r2SCAN+U gives Ba₂MoO₄ (Immm) a calculated band gap of 0.00 eV. HSE06 with spin-orbit coupling predicts that Cu₂CdGeTeS₃ (Cm) has a calculated band gap of 1.15 eV. HSE06 gives Dy4MgS7 (Cm) (remark: 4f levels left out) a calculated band gap of 1.72 eV. HSE06 predicts that ZnAl₁₀O₁₆ (R3m) has a calculated band gap of 6.46 eV. HSE06 gives AgAsO₂ (Pbca) a calculated band gap of 3.19 eV. HSE06 predicts that InGaSnO5 (P2/m) has a calculated band gap of 3.26 eV. HSE06 gives NaCl a calculated band gap of 6.46 eV. Experiment gives NaCl (Fm-3m) a band gap of 9.1 eV. HSE06 gives Ca2Sn3O8 (C2/m) a calculated band gap of 4.31 eV. an optimally tuned hybrid with spin-orbit coupling predicts that ordered HgSn₀.₅Si₀.₅P₂ (I4̄) has a calculated band gap of 1.03 eV. DD-r2SCANH with spin-orbit coupling predicts that Sb(N₃)Cl₄ (P2₁/c) has a calculated band gap of 4.74 eV. G0W0 with spin-orbit coupling predicts that ZrO2 (P42/nmc) has a calculated band gap of 6.06 eV. Measurements on it find a band gap of 5.8 eV (tetragonal). HSE06 predicts that KSbS₂ (P2₁/c) has a calculated band gap of 2.58 eV. In the lab, KSbS2 (C2/c) shows a band gap of 1.67 eV (polycrystal, 300 K, database entry flagged as not calculated). HSE06 gives CaCdF₄ (P4/mmm) a calculated band gap of 6.44 eV. HSE06 gives KLiS (P6₃/mmc) a calculated band gap of 3.92 eV. GW (G0W0 from r2SCAN) gives Na₂HgO₂ (I4/mmm) (start: r²SCAN) a calculated band gap of 3.43 eV. DD-RSH-CAM with spin-orbit coupling predicts that Cu₄HfTe₄ (P4̄3m) has a calculated band gap of 2.19 eV.